{"compound": "Nb4HfN5", "space_group": "I4/mmm, no. 139", "system": "at 3 GPa", "method": "GGA-PBE", "lattice constant a [Å]": 3.114, "lattice constant c [Å]": 22.52, "density [g/cm³]": 9.436, "mean distance to the nearest neighbour [Å]": 2.197}
{"compound": "Cd2BaS3", "space_group": "Cmmm, no. 65", "method": "GGA-PBEsol", "lattice constant a [Å]": 5.212, "lattice constant b [Å]": 15.12, "lattice constant c [Å]": 4.145, "density [g/cm³]": 4.661, "mean distance to the nearest neighbour [Å]": 2.634, "shortest distance from Ba to its first shell of neighbours [Å]": 3.257}
{"compound": "L12 scandium trialuminide", "method": "GGA-PBE", "lattice constant a [Å]": 4.106, "density [g/cm³]": 3.019, "mean distance to the nearest neighbour [Å]": 2.904, "measured": "a = 4.103 Å (L12 ordered cubic, 300 K), density = 3.032 g/cm³ (X-ray density)"}
{"compound": "LiAg3Cl4", "space_group": "P-43m", "method": "GGA-PBE", "lattice constant a [Å]": 5.915, "density [g/cm³]": 3.791, "mean distance to the nearest neighbour [Å]": 2.486, "shortest distance from Cl to its first shell of neighbours [Å]": 2.408, "longest distance from Cl to its first shell of neighbours [Å]": 2.616}
{"compound": "SnPb2S4", "space_group": "Ama2, no. 40", "method": "GGA-PBE", "lattice constant a [Å]": 9.945, "lattice constant b [Å]": 10.46, "lattice constant c [Å]": 7.448, "density [g/cm³]": 5.673, "mean distance to the nearest neighbour [Å]": 2.567}
{"compound": "PtSnSSe3", "space_group": "Pm, no. 6", "method": "r²SCAN+D3(BJ)", "lattice constant a [Å]": 5.698, "lattice constant b [Å]": 3.734, "lattice constant c [Å]": 6.437, "density [g/cm³]": 7.069, "mean distance to the nearest neighbour [Å]": 2.496, "β of the conventional cell [°]": 91.50}
{"compound": "Zn3Mg2O5", "space_group": "Imm2, no. 44", "system": "-2% uniaxial strain along [100]", "method": "GGA-PBEsol", "lattice constant a [Å]": 3.168, "lattice constant b [Å]": 16.03, "lattice constant c [Å]": 4.639, "density [g/cm³]": 4.577, "mean distance to the nearest neighbour [Å]": 1.966, "shortest distance from O to its first shell of neighbours [Å]": 1.959}
{"compound": "InBa2SbSe5", "space_group": "Cmc21, no. 36", "system": "+3% biaxial strain in the (001) plane", "method": "LDA", "lattice constant a [Å]": 4.385, "lattice constant b [Å]": 19.32, "lattice constant c [Å]": 12.47, "density [g/cm³]": 5.696, "mean distance to the nearest neighbour [Å]": 2.779, "shortest distance from Ba to its first shell of neighbours [Å]": 3.266, "measured": "InBa2SbSe5 (Cmc21): a = 4.305, b = 18.968, c = 13.034 Å (153 K, diffraction, on the paper's own axes); unstrained InBa2SbSe5 (orthorhombic): density = 5.65 g/cm³ (153 K, calculated from X-ray cell)"}
{"compound": "diphosphorus triselenide", "system": "two-dimensional crystal, +2% uniaxial strain in its plane, at right angles to a shortest lattice vector", "method": "GGA-PBEsol", "lattice constant a [Å]": 4.168, "lattice constant b [Å]": 11.66, "mean distance to the nearest neighbour [Å]": 2.290, "height between the outermost atoms [Å]": 2.779, "shortest distance from P to its first shell of neighbours [Å]": 2.281, "longest distance from P to its first shell of neighbours [Å]": 2.329}
{"compound": "NbRuSr2O6", "space_group": "I4/m, no. 87", "system": "-1.5% biaxial strain in the (001) plane", "method": "GGA-PBEsol", "lattice constant a [Å]": 5.492, "lattice constant c [Å]": 8.033, "density [g/cm³]": 6.376, "mean distance to the nearest neighbour [Å]": 2.094, "shortest distance from Sr to its first shell of neighbours [Å]": 2.598, "longest distance from Sr to its first shell of neighbours [Å]": 3.005}
{"compound": "GdScO3", "space_group": "Pnma", "system": "+1% biaxial strain in the (001) plane", "method": "GGA-PBE", "lattice constant a [Å]": 5.841, "lattice constant b [Å]": 8.105, "lattice constant c [Å]": 5.472, "density [g/cm³]": 6.415, "mean distance to the nearest neighbour [Å]": 2.148, "shortest distance from Gd to its first shell of neighbours [Å]": 2.270, "measured": "GdScO3 (orthorhombic perovskite, Pnma): a = 5.481, c = 7.929 Å (Pbnm setting, on the paper's own axes); unstrained GdScO3 (perovskite, Pnma): density = 6.638 g/cm³ (from unit-cell volume)"}
{"compound": "HfTi2O5", "space_group": "Cm, no. 8", "method": "GGA-PBEsol", "lattice constant a [Å]": 9.808, "lattice constant b [Å]": 3.953, "lattice constant c [Å]": 9.554, "density [g/cm³]": 6.356, "mean distance to the nearest neighbour [Å]": 1.969, "β of the conventional cell [°]": 92.14}
{"compound": "GaFeTlF6", "space_group": "P42nm, no. 102", "method": "PBE+U", "lattice constant a [Å]": 5.263, "lattice constant c [Å]": 9.954}
{"compound": "Ni3Li2C2", "space_group": "Pbam, no. 55", "method": "GGA-PBE", "lattice constant a [Å]": 5.508, "lattice constant b [Å]": 8.503, "lattice constant c [Å]": 2.656}
{"compound": "CoFeLi2O4", "space_group": "R-3m, no. 166", "method": "GGA-PBEsol", "lattice constant a [Å]": 2.808, "lattice constant c [Å]": 27.81, "shortest distance from Co to another atom [Å]": 1.906}
{"compound": "AlCuTi2", "space_group": "Cmmm, no. 65", "system": "+3.6% uniaxial strain along [100]", "method": "r²SCAN", "lattice constant a [Å]": 5.594, "lattice constant b [Å]": 7.638, "lattice constant c [Å]": 2.850, "density [g/cm³]": 5.081, "mean distance to the nearest neighbour [Å]": 2.763, "shortest distance from Ti to its first shell of neighbours [Å]": 2.763}
{"compound": "W4S7Se", "space_group": "P3m1, no. 156", "system": "+0.5% biaxial strain in the (0001) plane", "method": "PBE+D3(BJ)", "lattice constant a [Å]": 3.185, "lattice constant c [Å]": 24.39, "density [g/cm³]": 8.053, "mean distance to the nearest neighbour [Å]": 2.422, "shortest distance from W to its first shell of neighbours [Å]": 2.406, "longest distance from W to its first shell of neighbours [Å]": 2.527}
{"compound": "wurtzite AlN", "space_group": "P63mc", "method": "GGA-PBE", "lattice constant a [Å]": 3.132, "lattice constant c [Å]": 5.024, "density [g/cm³]": 3.190, "mean distance to the nearest neighbour [Å]": 1.904, "measured": "a = 3.111, c = 4.978 Å (wurtzite, 298 K), density = 3.26 g/cm³ (wurtzite, 300 K)"}
{"compound": "orthorhombic tungsten phosphide", "method": "GGA-PBE", "lattice constant a [Å]": 5.755, "lattice constant b [Å]": 3.270, "lattice constant c [Å]": 6.252, "density [g/cm³]": 12.13, "mean distance to the nearest neighbour [Å]": 2.475, "shortest distance from P to its first shell of neighbours [Å]": 2.475, "measured": "a = 5.717, b = 3.238, c = 6.219 Å (diffraction, on the paper's own axes), density = 12.3 g/cm³ (MnP-type)"}
{"compound": "CrNbZrN3", "space_group": "Imm2, no. 44", "system": "-1.5% biaxial strain in the (001) plane", "method": "GGA-PBEsol", "lattice constant a [Å]": 3.028, "lattice constant b [Å]": 4.331, "lattice constant c [Å]": 9.302, "density [g/cm³]": 7.573, "mean distance to the nearest neighbour [Å]": 2.110, "shortest distance from Nb to its first shell of neighbours [Å]": 2.125}
{"compound": "Zn2FeCr", "space_group": "P4/mmm, no. 123", "method": "GGA-PBEsol", "remark": "not the ground state", "lattice constant a [Å]": 3.010, "lattice constant c [Å]": 5.636, "density [g/cm³]": 7.760, "mean distance to the nearest neighbour [Å]": 2.540}
{"compound": "Li", "space_group": "Fm-3m", "method": "GGA-PBEsol", "lattice constant a [Å]": 4.335, "density [g/cm³]": 0.566, "mean distance to the nearest neighbour [Å]": 3.066, "measured": "a = 4.379 Å (β, fcc, low-temperature form), density = 0.5445 g/cm³ (ccp, 78 K)"}
{"compound": "Pb3NiPr5", "space_group": "P63/mcm, no. 193", "method": "GGA-PBE", "lattice constant a [Å]": 9.569, "lattice constant c [Å]": 6.996}
{"compound": "ZnCd2Te3", "space_group": "I-4m2, no. 119", "system": "at 3 GPa", "method": "GGA-PBEsol", "lattice constant a [Å]": 4.397, "lattice constant c [Å]": 18.75, "density [g/cm³]": 6.165, "mean distance to the nearest neighbour [Å]": 2.674, "shortest distance from Te to its first shell of neighbours [Å]": 2.604, "longest distance from Te to its first shell of neighbours [Å]": 2.749}
{"compound": "HZO", "space_group": "Cmmm, no. 65", "system": "+0.5% biaxial strain in the (001) plane", "method": "GGA-PBE", "lattice constant a [Å]": 6.931, "lattice constant b [Å]": 6.946, "lattice constant c [Å]": 3.235, "density [g/cm³]": 7.117, "mean distance to the nearest neighbour [Å]": 2.105, "shortest distance from Hf to its first shell of neighbours [Å]": 2.101}
{"compound": "NaNbS2", "space_group": "P63/mmc", "system": "+3% biaxial strain in the (11-20) plane", "method": "GGA-PBEsol", "lattice constant a [Å]": 3.440, "lattice constant c [Å]": 14.61, "density [g/cm³]": 4.083, "mean distance to the nearest neighbour [Å]": 2.587, "shortest distance from Nb to its first shell of neighbours [Å]": 2.491, "longest distance from Nb to its first shell of neighbours [Å]": 2.523, "measured": "unstrained NaNbS2 (P63/mmc): a = 3.366, c = 14.52 Å (diffraction)"}
{"compound": "Sn2SSe2Te", "space_group": "P3m1, no. 156", "system": "at 8 GPa", "method": "PBE+D3(BJ)", "remark": "doubtful: the k-mesh, or the interpolation on it, may be too coarse", "lattice constant a [Å]": 3.603, "lattice constant c [Å]": 11.82, "density [g/cm³]": 6.935, "mean distance to the nearest neighbour [Å]": 2.723, "shortest distance from S to its first shell of neighbours [Å]": 2.587, "longest distance from S to its first shell of neighbours [Å]": 2.587}
{"compound": "Ti2ScRbO6", "space_group": "I-42m, no. 121", "system": "at 10 GPa", "method": "r²SCAN", "lattice constant a [Å]": 5.276, "lattice constant c [Å]": 7.787, "density [g/cm³]": 4.935, "mean distance to the nearest neighbour [Å]": 2.038, "shortest distance from O to its first shell of neighbours [Å]": 1.947, "longest distance from O to its first shell of neighbours [Å]": 2.129}
{"compound": "AlGa3As4", "space_group": "Amm2, no. 38", "system": "-4.5% uniaxial strain along [001]", "method": "GGA-PBE", "lattice constant a [Å]": 4.138, "lattice constant b [Å]": 8.270, "lattice constant c [Å]": 10.98, "density [g/cm³]": 4.735, "mean distance to the nearest neighbour [Å]": 2.478, "shortest distance from Ga to its first shell of neighbours [Å]": 2.483}
{"compound": "SZO", "space_group": "Imma, no. 74", "system": "-1.6% biaxial strain in the (001) plane", "method": "GGA-PBE", "lattice constant a [Å]": 5.763, "lattice constant b [Å]": 8.092, "lattice constant c [Å]": 5.925, "density [g/cm³]": 5.453, "mean distance to the nearest neighbour [Å]": 2.175, "shortest distance from Zr to its first shell of neighbours [Å]": 2.084, "measured": "unstrained SrZrO3 (Pnma): density = 5.48 g/cm³"}
{"compound": "W2Ti", "space_group": "P-3m1, no. 164", "method": "GGA-PBEsol", "lattice constant a [Å]": 4.439, "lattice constant c [Å]": 2.744, "density [g/cm³]": 14.74, "mean distance to the nearest neighbour [Å]": 2.709}
{"compound": "Sn2Pb6Se3Te5", "space_group": "Amm2, no. 38", "system": "-1% biaxial strain in the (001) plane", "method": "GGA-PBEsol", "lattice constant a [Å]": 4.398, "lattice constant b [Å]": 8.794, "lattice constant c [Å]": 25.13, "density [g/cm³]": 8.051, "mean distance to the nearest neighbour [Å]": 3.064, "shortest distance from Se to its first shell of neighbours [Å]": 2.995}